Simulation summary

[PBE] CdIBr [R-3, rhombohedral]: calculated band gap = 3.0 eV
[r2SCAN+U] V3Ba2Cs2F12 [R-3m, rhombohedral]: volume = 17 Å³ per atom
[HSE06] In3LiAs2Se2 [P-4m2, tetragonal]: calculated band gap = 1.1 eV
[PBE] Sn2Ni2La [P4/nmm, tetragonal]: net magnetic moment = 0.0 μB per atom
[r2SCAN+D4] PCl6 [P-1, triclinic]: density = 2.05 g/cm³
[r2SCAN] lithium gallium hydride (LiGaH4) [I-4, tetragonal]: bulk modulus = 6 GPa
[spin-polarised G0W0 from r2SCAN] BaMn2O3 [Immm], start: r²SCAN: margin from the conduction edge up to the lowest empty d level by G0W0 from r2SCAN = 1.00 eV
[r2SCAN] WTaCN [Pmm2, orthorhombic]: density = 15.29 g/cm³, energy above competing phases = 46 meV/atom, cohesive energy = 7.80 eV/atom, states at Fermi level = 0.07 per eV per atom
[HSE06] Er2Sr3O6 [R-3c, rhombohedral]: volume = 16 Å³ per atom
[HSEsol] InSc2KTe4 [C2/m, monoclinic]: calculated band gap = 1.1 eV
[HSE06] BaAuP [P63/mmc]: formation energy = -1.0 eV per atom
[r2SCAN+rVV10] bismuth oxyselenide (Bi2O2Se) [C2/m, monoclinic]: formation energy = -1.0 eV per atom [lab value: Bi2O2Se (I4/mmm): formation enthalpy = -437.7 kJ/mol (298 K, temperature dependence of measured decomposition pressure)]
[r2SCANh] Ta4Sr5O15 [P-3c1, trigonal]: net magnetic moment = 0.0 μB per atom
[PBEsol+DMFT at 1200 K] lithium cobalt silicate (Li2CoSiO4) [I-4, tetragonal], double counting: following, kelvin: 1200: magnetic ions' share of the states at the poorer edge of the gap by DMFT, taken as 0 if there is no gap or a wide band sets it = 88 %
[r2SCAN+rVV10] LaNa3Sb2 [I-42d, tetragonal]: calculated least direct gap = 1.82 eV
[r2SCAN] CoNiAl2 [P4/mmm]: density = 6.11 g/cm³, energy above competing phases = -11 meV/atom, cohesive energy = 4.76 eV/atom, states at Fermi level = 0.25 per eV per atom
[HSE06] palmierite-type strontium phosphate: calculated band gap = 7.4 eV
[HSE06] cubic uranium dioxide: calculated band gap = 2.4 eV [lab value: band gap = 2.1 eV]
[r2SCAN] PdFeCu3O8 [C2, monoclinic]: calculated band gap = 0.3 eV
[r2SCAN] Sc2Ni3S6 [P-31m, trigonal]: calculated band gap = 0.9 eV
[PBE] IrZrGe [Pnma, orthorhombic]: volume = 17 Å³ per atom
[r2SCAN] Hf2EuLaN4 [R-3m, rhombohedral]: net magnetic moment = 0.0 μB per atom
[r2SCAN+U] FeRbF5 [P4/m, tetragonal]: volume = 16 Å³ per atom
[r2SCAN+rVV10] Ti(PO4)Cl [P4/nmm]: bulk modulus = 47 GPa
[PBE] arsenic (As) [I4/mcm, tetragonal]: volume = 21 Å³ per atom [lab value: As (R-3m): volume = 21.33 Å³/atom (78 K, diffraction)]
[HSE06] Zr3Sc4S12 [P2/m, monoclinic]: calculated least direct gap = 1.63 eV
[HSE06] Zn4RbAs3 [R-3m, rhombohedral]: calculated band gap = 0.6 eV [lab value: Zn4RbAs3 (P4/mmm): band gap = 0.58 eV (polycrystal, Arrhenius fit of intrinsic resistivity above 595 K)]
[r2SCAN] V2SrBa2O8 [R-3m, rhombohedral]: formation energy = -3.1 eV per atom
[PBE] YTa3Ir2B4 [Pmmm]: density = 13.62 g/cm³, energy above competing phases = 84 meV/atom, cohesive energy = 7.54 eV/atom, states at Fermi level = 0.35 per eV per atom
[r2SCAN] Al2BeS4 [Pc, monoclinic]: density = 2.34 g/cm³, energy above competing phases = 8 meV/atom, cohesive energy = 4.50 eV/atom
[r2SCANh] TiRb2TeO6 [R3, rhombohedral]: calculated band gap = 3.7 eV
[HSE06] beryllium phosphide (Be3P2) [I-42d, tetragonal]: calculated band gap = 1.4 eV